CaMgS₂O₈ (space group P-3m1, trigonal); PBEsol; lowest ω_opt(Γ) (< 0 if imaginary) -71.46 cm⁻¹; relative permittivity ε_r (electronic contribution, averaged over directions) 2.608; directionally averaged long-wavelength refractive index 1.615; signed birefringence (n_ε − n_ω) -0.045
InSiO₃ (space group P-31m, trigonal); r²SCAN; enthalpy of formation -2.1 eV atom⁻¹
Ru₃PtGeSi₃ (space group P4mm, tetragonal); PET-MAD-S 1.6 (machine-learned potential) (remark: without LO-TO splitting); highest Γ-point phonon frequency 393 cm⁻¹
ordered Al₀.₂₅In₀.₇₅Se (space group Pm-3m, cubic); HSE06; bulk modulus B 61 GPa
strontium orthogermanate (space group I4/mmm, tetragonal); mBJ; calculated minimum direct energy gap 4.885 eV
Ba₃SrHf₄O₁₂ (space group Amm2, orthorhombic); HSE06; calculated minimum direct energy gap 5.351 eV
KNa₂BN₂ (space group I4/mmm, tetragonal); PBEsol; lowest ω_opt(Γ) (< 0 if imaginary) 89.74 cm⁻¹
Ni6Zn2N (space group Fm-3m); PBEsol; mean density of states in a window of roughly ±0.2 eV centred on E_F 0.662 states/eV per atom; Hill shear modulus 66.84 GPa; aggregate Young's modulus Y (VRH) 181.3 GPa; c11 277.4 GPa; c12 176.8 GPa; c44 80.89 GPa
ScHfRuFe (space group F-43m, cubic); r²SCAN; mean density of states in a window of roughly ±0.2 eV centred on E_F 0.686 states/eV per atom; average v_F 4.479 10⁵ m/s
Ru3Al2Sn (space group P-3m1); HSE06; lowest ω_opt(Γ) (< 0 if imaginary) 159.2 cm⁻¹
WVSi₂C₄ (space group P3m1, trigonal); PBEsol; mean density of states in a window of roughly ±0.2 eV centred on E_F 0.387 states/eV per atom; Hill shear modulus 101.3 GPa; aggregate Young's modulus Y (VRH) 264.7 GPa; c11 399.9 GPa; c12 132.0 GPa; c13 129.1 GPa
Mo₂CuNi (space group Pmm2, orthorhombic); r2SCAN+SOC; mean density of states in a window of roughly ±0.2 eV centred on E_F 0.739 states/eV per atom; average v_F 3.181 10⁵ m/s
Rb2TiCl4Br2 (space group I4/mmm); HSE06; calculated electronic band gap 3.1 eV
cuprite (cuprous oxide), [110] axis strained uniaxially by -3%; r²SCAN; density ρ 6.226 g/cm^3; average distance from each atom to its closest neighbor 1.837 Å; smallest first-neighbour distance of copper 1.836 Å; maximum first-shell Cu–neighbour separation r_max 1.840 Å; mean ε_trans 1.389 % [experimental value: unstrained Cu2O (cubic, Pn-3m): density = 6 g/cm³ (298 K)]
Ti₂S (space group P-3m1, trigonal), in the Zr₂S lattice; PBEsol; mean density of states in a window of roughly ±0.2 eV centred on E_F 0.824 states/eV per atom; free-carrier plasma energy averaged over all directions 1.667 eV; ω_p ∥ c 1.919 eV; mean ρ_0 × λ over crystal directions 41.03 10⁻¹⁶ Ω m²; bulk resistivity × MFP, basal plane 45.85 10⁻¹⁶ Ω m²; ρ × λ parallel to the c axis 33.89 10⁻¹⁶ Ω m²
ordered Si₀.₅Ge₀.₁Sn₀.₄ (space group I-4m2, tetragonal); TASK; CBM effective mass 0.18 m0
silver tantalate (space group C2/m, monoclinic), biaxially strained by +1.6% in the (010) plane; PBEsol; mean atomic volume 15 Å³ per atom [experimental value: unstrained AgTaO3 (R3c): volume = 12.10 Å³/atom (diffraction)]
Ti₂TaGe (space group Fm-3m, cubic); HSE06 (remark: doubtful: it includes the strain energy of another functional's geometry); enthalpy of formation -0.3 eV atom⁻¹
cubic calcium metasilicate perovskite (space group Pm-3m, cubic), under biaxial strain of +4.5% in the (110) plane, other dimensions fixed; optPBE-vdW; calculated electronic band gap 2.2 eV
Mg4ZnS2Te3 (space group Imm2); DD-r2SCANH; calculated electronic band gap 3.3 eV
Sr₄As₂ClBr (space group P2/m, monoclinic); r2SCAN+D4; calculated electronic band gap 1.7 eV
MgPt6Si (space group P4/mmm); OFR2; mean atomic volume 15 Å³ per atom
Ti2RuZn (space group P4/mmm); M06-SX; calculated electronic band gap 0.0 eV
Fe2Sb2O7 (space group C2/m); HSE06 (remark: not the ground state); calculated electronic band gap 0.0 eV
strontium orthosilicate (space group I4/mmm, tetragonal), in the Ca₂SiO₄ lattice; PBEsol+D3; calculated minimum direct energy gap 4.443 eV
MgHf3N4 (space group Pm-3m); BEEF-vdW; mean density of states in a window of roughly ±0.2 eV centred on E_F 0.152 states/eV per atom; Hill shear modulus 179.2 GPa; aggregate Young's modulus Y (VRH) 431.9 GPa; c11 520.4 GPa; c12 106.3 GPa; c44 162.7 GPa
ordered ScTe₁.₇₅Se₀.₂₅ (space group Cm, monoclinic); r²SCAN; mean atomic volume 27 Å³ per atom
Cs4OBrI (space group I4mm); LDA; CBM effective mass 0.33 m0
SrCaSc₂P₂O₂ (space group Pm, monoclinic); HSE06; calculated electronic band gap 2.4 eV
SbAlB₂P₄ (space group Pm, monoclinic); r2SCAN+SOC; mean atomic volume 17 Å³ per atom
ScRh2PtB (space group P4/mmm); PBEsol; c33 439.2 GPa; c44 63.35 GPa; ν_VRH 0.311; polycrystalline P-wave velocity 5.602 km s⁻¹; v_t (polycrystal) 2.933 km s⁻¹; θ_D from elastic constants 406.8 K
ilmenite-type cadmium metagermanate; DD-RSH-CAM; calculated minimum direct energy gap 4.812 eV